Simulation summary

Within GGA-PBEsol, Li₂Pd₂H (P4/mmm) (compare: elements) is found to have a volume in PBEsol of 11.31 Å³ per atom and a formation energy in PBEsol of -0.405 eV per atom.
BaPd₂P₄ (I4/mmm) (compare: mixture) was studied in GGA-PBEsol, where its volume in PBEsol equals 19.44 Å³ per atom and its formation energy in PBEsol equals -0.742 eV per atom.
Within GGA-PBEsol, cubic pyrochlore cadmium niobate (compare: mixture) is found to have a volume in PBEsol of 12.64 Å³ per atom and a formation energy in PBEsol of -2.148 eV per atom. In the lab, it shows a volume of 12.67 Å³/atom (diffraction).
Zr₄GaN₂ (Cmcm) (compare: mixture) was studied in GGA-PBEsol, where its volume in PBEsol equals 15.28 Å³ per atom and its formation energy in PBEsol equals -1.365 eV per atom.
Within GGA-PBEsol, Ni2Si3 (P63/mmc) (compare: mixture) is found to have a volume in PBEsol of 12.78 Å³ per atom and a formation energy in PBEsol of -0.490 eV per atom.
Within GGA-PBEsol, ZnMoN2 (P63mc) (compare: mixture) is found to have a volume in PBEsol of 10.35 Å³ per atom and a formation energy in PBEsol of -0.440 eV per atom.
La₃Ni₄Si₄ (Immm) (compare: mixture) was studied in GGA-PBEsol, where its volume in PBEsol equals 17.92 Å³ per atom and its formation energy in PBEsol equals -0.774 eV per atom.
BaAu₅ (P6/mmm) (compare: mixture) was studied in GGA-PBEsol, where its volume in PBEsol equals 21.38 Å³ per atom and its formation energy in PBEsol equals -0.438 eV per atom. In the lab, BaAu5 (P6/mmm) shows a volume of 21.23 Å³/atom (diffraction).